Simulation summary

According to DFT-r2SCAN, AgYAs (space group P-6m2, No. 187) has a density of states within about 0.2 eV of the Fermi level of 0.517 states/eV per atom, a mean Fermi velocity of 4.581 10⁵ m/s, a Drude plasma energy (mean over directions) of 3.874 eV, a Drude plasma energy (in the basal plane) of 3.945 eV, a Drude plasma energy (along c) of 3.727 eV and a resistivity times mean free path, ρλ (mean over directions) of 16.09 10⁻¹⁶ Ω m². According to DFT-r2SCAN, AlZn2AgSr (space group Imm2, No. 44) has a density of states within about 0.2 eV of the Fermi level of 0.487 states/eV per atom, a Drude plasma energy (mean over directions) of 5.802 eV and a resistivity times mean free path, ρλ (mean over directions) of 11.64 10⁻¹⁶ Ω m². According to r2SCAN+rVV10, Ni2ZrAs2 (space group P-3m1, No. 164) has a density of states within about 0.2 eV of the Fermi level of 0.614 states/eV per atom. According to MS-PBEl, rock-salt GeC (space group Fm-3m) has a density of states within about 0.2 eV of the Fermi level of 0.414 states/eV per atom, a mean Fermi velocity of 7.320 10⁵ m/s and an energy relative to the R3m structure of 884.2 meV/atom. According to WC, ZrSi (space group Pm-3m, No. 221) has a density of states within about 0.2 eV of the Fermi level of 1.429 states/eV per atom and a mean Fermi velocity of 3.145 10⁵ m/s. According to WC, Ta2O3 (space group C2/c) has a density of states within about 0.2 eV of the Fermi level of 0.220 states/eV per atom. According to WC, ScIrCoGa (space group F-43m) has a density of states within about 0.2 eV of the Fermi level of 0.267 states/eV per atom and a mean Fermi velocity of 3.145 10⁵ m/s. According to DFT-r2SCAN, RuV2TiN4 (space group P-3m1, No. 164) has a density of states within about 0.2 eV of the Fermi level of 0.428 states/eV per atom. At the DFT-HSE06 level, FeTi4 (space group I4/m, No. 87) (P = 6 GPa) shows a density of states within about 0.2 eV of the Fermi level of 0.823 states/eV per atom. At the DFT-HSE06 level, Cr3V2 (space group I4/mmm, No. 139) (biaxially strained by +1% in the (110) plane, cell otherwise fixed) shows a density of states within about 0.2 eV of the Fermi level of 0.543 states/eV per atom, an energy relative to the unstrained cell of 3.940 meV/atom and a mean in-plane stress, positive in tension of 5.216 GPa. According to DFT-PBEsol, FeCaO3 (space group Pm-3m, No. 221) (in the BaFeO3 lattice) has a density of states within about 0.2 eV of the Fermi level of 0.235 states/eV per atom, a spin polarisation near the Fermi level of -26.11 % and a largest spin moment on one atom of 2.930 μB. When FeCaO3 (Pnma) is measured, the ordered moment is 3.5 μB (for Fe, the larger of two Fe moments, in a spiral model, at 15 K, by neutron diffraction, on a powder). At the DFT (LDA) level, Zr3Te4 (space group R-3m, No. 166) shows a density of states within about 0.2 eV of the Fermi level of 0.790 states/eV per atom. At the DFT-PBEsol level, GaMn2C (space group C2/m, No. 12) (remark: doubtful: it relaxed to a cell whose proportions differ from the given one's by over 8%) shows a density of states within about 0.2 eV of the Fermi level of 0.775 states/eV per atom, a mean Fermi velocity of 2.355 10⁵ m/s, a spin polarisation near the Fermi level of -43.04 %, a shear modulus (Hill average) of 73.52 GPa, a Young's modulus (Hill average) of 194.5 GPa and an elastic constant C11 of 297.5 GPa. At the MS1 level, Ti3B2 (space group P4/mbm, No. 127) shows a density of states within about 0.2 eV of the Fermi level of 1.090 states/eV per atom. According to DFT (LDA), NbAs (space group P4/nmm) has a density of states within about 0.2 eV of the Fermi level of 0.440 states/eV per atom and a mean Fermi velocity of 3.908 10⁵ m/s. At the DFT-PBEsol level, GaNiW4C2 (space group P-6m2, No. 187) (in the V4NiGaC2 lattice) shows a density of states within about 0.2 eV of the Fermi level of 0.733 states/eV per atom. At the LAK level, PbP (space group P-3m1, No. 164) (remark: doubtful) shows a density of states within about 0.2 eV of the Fermi level of 0.525 states/eV per atom. According to HISS, MnSi2 (space group P6422, No. 181) has a density of states within about 0.2 eV of the Fermi level of 0.268 states/eV per atom, a spin polarisation near the Fermi level of 7.41 % and a largest spin moment on one atom of 3.668 μB. According to DFT-r2SCAN, SrLuSb (space group I4/mmm) has a density of states within about 0.2 eV of the Fermi level of 0.977 states/eV per atom. According to DFT (LDA), Ti4O5 (space group I4/m) has a density of states within about 0.2 eV of the Fermi level of 0.425 states/eV per atom. At the r2SCAN+D3(BJ)-ATM+SOC level, InCuPdHf (space group F-43m, No. 216) (ε_biax = +3% in the (110) plane) shows a density of states within about 0.2 eV of the Fermi level of 0.383 states/eV per atom, a mean Fermi velocity of 5.218 10⁵ m/s, an energy relative to the unstrained cell of 20.19 meV/atom and a mean in-plane stress, positive in tension of 6.173 GPa. According to DFT-r2SCAN, TiHf2C3 (space group I4/mmm, No. 139) has a density of states within about 0.2 eV of the Fermi level of 0.123 states/eV per atom, a Drude plasma energy (mean over directions) of 3.336 eV, a Drude plasma energy (in the basal plane) of 3.267 eV, a Drude plasma energy (along c) of 3.468 eV, a resistivity times mean free path, ρλ (mean over directions) of 28.99 10⁻¹⁶ Ω m² and a resistivity times mean free path, ρλ (in the basal plane) of 30.19 10⁻¹⁶ Ω m². At the DFT-HSE06 level, Ag2LaSrSi2 (space group P-3m1, No. 164) shows a density of states within about 0.2 eV of the Fermi level of 0.342 states/eV per atom. According to DFT-PBEsol, PbGeO4 (space group I-4m2, No. 119) has a density of states within about 0.2 eV of the Fermi level of 0.114 states/eV per atom, a shear modulus (Hill average) of 35.70 GPa, a Young's modulus (Hill average) of 98.41 GPa, an elastic constant C11 of 197.0 GPa, an elastic constant C12 of 81.15 GPa and an elastic constant C13 of 116.2 GPa. At the r2SCAN+rVV10 level, SnTe (space group P3m1, No. 156) shows a density of states within about 0.2 eV of the Fermi level of 0.107 states/eV per atom. At the WC+SOC level, MgScCu2Ga2 (space group P-3m1) shows a density of states within about 0.2 eV of the Fermi level of 0.446 states/eV per atom. According to DFT-PBEsol, AlGa3N2As2 (space group Pmm2, No. 25) has a density of states within about 0.2 eV of the Fermi level of 0.158 states/eV per atom. According to rev-vdW-DF2, Ti2CSb (space group P63/mmc, No. 194) has a density of states within about 0.2 eV of the Fermi level of 0.719 states/eV per atom. According to r2SCAN+SOC, BaCuGa3 (space group I4mm) (on the lattice of BaCuSn3) has a density of states within about 0.2 eV of the Fermi level of 0.531 states/eV per atom. According to DFT-PBEsol, NbTiCN (space group P-3m1, No. 164) has a density of states within about 0.2 eV of the Fermi level of 0.396 states/eV per atom, a shear modulus (Hill average) of 172.6 GPa, a Young's modulus (Hill average) of 430.8 GPa, an elastic constant C11 of 517.8 GPa, an elastic constant C12 of 152.4 GPa and an elastic constant C13 of 140.6 GPa. Experimentally, NbTiCN (alloy, Fm-3m) has a Young's modulus of 460 GPa (sound velocity). At the DFT-r2SCAN level, HgRbCsF6 (space group P3m1, No. 156) (remark: doubtful: the average over energy may be far from the value at the Fermi level itself, and can even change the other way) shows a density of states within about 0.2 eV of the Fermi level of 1.073 states/eV per atom. According to SCAN, ZnRuTi2 (space group P4/mmm, No. 123) (-2% [001] uniaxial strain) has a density of states within about 0.2 eV of the Fermi level of 0.381 states/eV per atom and a mean Fermi velocity of 3.370 10⁵ m/s.